{"formula": "NaVN2", "sg": "#227", "xc": "SG4", "ν_VRH": 0.422, "polycrystalline longitudinal elastic wave velocity vl [km/s]": 7.320, "polycrystalline shear wave velocity [km/s]": 2.683, "Debye temperature (elastic) [K]": 352.4}
{"formula": "scheelite-type calcium selenate", "xc": "SevenNet-l3i5 (machine-learned potential)", "formation energy per atom [eV per atom]": -1.63, "observed": "CaSeO4 (phase not stated): formation enthalpy -1112.1 kJ/mol (powder, 298 K, solution calorimetry)"}
{"formula": "TiCuGa2", "sg": "#63", "xc": "LDA", "atomic volume [Å³ per atom]": 14.1}
{"formula": "silicon (Si)", "sg": "#12", "case": "(010) biaxial strain, ε = +2.4%", "xc": "DD-r²SCANH", "calculated minimum direct energy gap [eV]": 1.583, "observed": "Si (Fd-3m): smallest direct gap 3.35 eV (298 K, unstrained, E0' transition at zone centre)"}
{"formula": "La4Zn3", "sg": "R-3", "xc": "HSE06", "formation energy per atom [eV per atom]": -0.24}
{"formula": "Au6Si", "sg": "#123", "xc": "BEEF-vdW", "formation energy per atom [eV per atom]": 0.02}
{"formula": "SrCaN4", "sg": "#5", "case": "P = 2 GPa", "xc": "r²SCAN+rVV10", "D(E) averaged from about 0.2 eV below to about 0.2 eV above EF [states/eV per atom]": 0.419}
{"formula": "Pt3Ni3GeSi5", "sg": "#99", "xc": "PBEsol", "B0 [GPa]": 186}
{"formula": "V2Re7", "sg": "P-3m1", "case": "-1.6% biaxial strain in the (0001) plane", "xc": "MS0", "D(E) averaged from about 0.2 eV below to about 0.2 eV above EF [states/eV per atom]": 0.740}
{"formula": "Pb4GeS5", "sg": "#79", "xc": "HSE06", "calculated minimum direct energy gap [eV]": 1.068}
{"formula": "Ba5SrLa2In8", "sg": "I4/mmm", "xc": "r2SCAN", "atomic volume [Å³ per atom]": 36.0}
{"formula": "rock salt titanium monocarbide", "xc": "r2SCAN", "D(E) averaged from about 0.2 eV below to about 0.2 eV above EF [states/eV per atom]": 0.127, "Hill shear modulus [GPa]": 193.7, "polycrystalline Young's modulus (Hill) [GPa]": 466.3, "elastic stiffness c11 [GPa]": 529.9, "elastic stiffness c12 [GPa]": 128.1, "elastic stiffness c44 [GPa]": 189.1, "observed": "shear modulus 193.1 GPa, Young's modulus 460 GPa (293 K), C11 513 GPa (halite, single crystal), C12 113 GPa (cubic, single crystal, 298 K), C44 175 GPa (NaCl structure)"}
{"formula": "TaNbIr6", "sg": "#187", "xc": "PBEsol", "atomic volume [Å³ per atom]": 14.6}
{"formula": "IrCu4Ag", "sg": "#156", "case": "ε_[11-20] = +2%, uniaxial", "xc": "r2SCAN", "strain energy Es [meV/atom]": 1.947, "stress along the uniaxial loading direction (positive for tension) [GPa]": 2.555}
{"formula": "Ca2VO4", "sg": "#55", "case": "↑↓↑↓ spin stacking of (010) planes", "xc": "r2SCAN", "largest local magnetic moment (spin contribution) [μB]": 1.008, "ΔE with respect to the FM-initialized state [meV per V atom]": -0.12}
{"formula": "RbCrS2O8", "sg": "#147", "xc": "TASK", "net spin moment [μ_B/atom]": 0.25, "observed": "saturation moment per atom 0.25 μB (powder, 1.8 K, magnetisation against field)"}
{"formula": "TiNb2CrN4", "sg": "#160", "xc": "PBEsol", "a-axis lattice constant [Å]": 3.024, "length of lattice vector c [Å]": 29.31, "density ρ [g/cc]": 7.332, "average nearest-neighbor distance [Å]": 2.109}
{"formula": "InB2As3", "sg": "#176", "xc": "rVV10", "atomic volume [Å³ per atom]": 22.1}
{"formula": "Y3AlO6", "sg": "#146", "case": "P = 9 GPa", "xc": "r2SCAN", "a-axis lattice constant [Å]": 5.485, "length of lattice vector c [Å]": 13.72, "density ρ [g/cc]": 5.431, "average nearest-neighbor distance [Å]": 1.993, "smallest separation between any aluminum atom and another atom [Å]": 1.897}
{"formula": "Sr2MnN2O8", "sg": "#12", "xc": "r2SCAN", "remark": "doubtful", "reciprocal of the direction-averaged inverse hole effective mass [mₑ]": 1.628}
{"formula": "In5GaP6", "sg": "#156", "case": "(0001) biaxial strain, ε = -1%", "xc": "WC", "calculated minimum direct energy gap [eV]": 0.438}
{"formula": "Co3Ag4Cu", "sg": "#10", "xc": "EAM (force field)", "remark": "without LO-TO splitting", "highest-frequency Γ mode without LO–TO splitting [1/cm]": 233}
{"formula": "Ge2C3", "sg": "Imm2", "xc": "r²SCAN-L", "remark": "doubtful: it includes the strain energy of another functional's geometry", "formation energy per atom [eV per atom]": 0.75}
{"formula": "C16H10ZnN4S4", "sg": "#5", "case": "(010) biaxial strain, ε = -1%", "xc": "r²SCAN+D3(BJ)-ATM", "calculated minimum direct energy gap [eV]": 2.997}